Calculated properties

compound  space group  case  experimental value  functional  remark  result
rhombohedral ScYO₃  R3c  -  -  GGA-PBEsol  -  volume 13 Å³/atom
FeCl2  C2/m  +1.5% uniaxial strain along [010], other dimensions held  unstrained FeCl2 (R-3m): saturation moment per atom 1.467 μB (single crystal, in a saturating field, 4.2 K, saturation magnetisation above the metamagnetic transition)  rev-vdW-DF2  not the ground state  net magnetic moment 0.0 μB/atom
monoclinic MnLiF₅  C2/c  -  -  PBE+U  -  volume 14 Å³/atom
rhombohedral AlInS₃  R3c  -  -  GLLB-SC  -  calculated band gap 3.3 eV
trigonal TiSiC₂  P3m1  ε_[0001] = +1%, uniaxial  -  GGA-PBEsol  -  energy relative to the unstrained cell 0.410 meV/atom; uniaxial stress, positive in tension 1.224 GPa
InSe  -  sheet, +1.6% uniaxial strain in its plane, at right angles to a shortest lattice vector  -  GGA-PBEsol  -  energy relative to the unstrained cell 1.291 meV/atom; uniaxial stress, positive in tension 0.795 N/m
rhombohedral CaSrSTe  R3m  -  -  revTPSS  -  volume 30 Å³/atom
tetragonal TiSiO₄  P4₁22  -  -  r²SCAN  -  formation energy -3.1 eV/atom
tetragonal K₂Si₂O₅  I4₁/a  -  -  PBE+D3  doubtful  hole mass (harmonic mean over directions) 5.491 m_e
cubic BiPtY  F-43m  uniaxial [001] strain of +1.6%, laterally clamped  -  PW91  -  energy relative to the unstrained cell 2.685 meV/atom; uniaxial stress, positive in tension 2.131 GPa
perovskite BaZrS3  Pnma  -  -  PET-OMAD-S (machine-learned potential)  -  bulk modulus 52 GPa
tetragonal FeZnO₂  P4/mmm  -  -  GGA-PBEsol  -  density of states within about 0.2 eV of the Fermi level 0.478 states/eV per atom; mean Fermi velocity 3.881 10⁵ m/s; spin polarisation near the Fermi level -56.26 %; largest spin moment on one atom 2.824 μB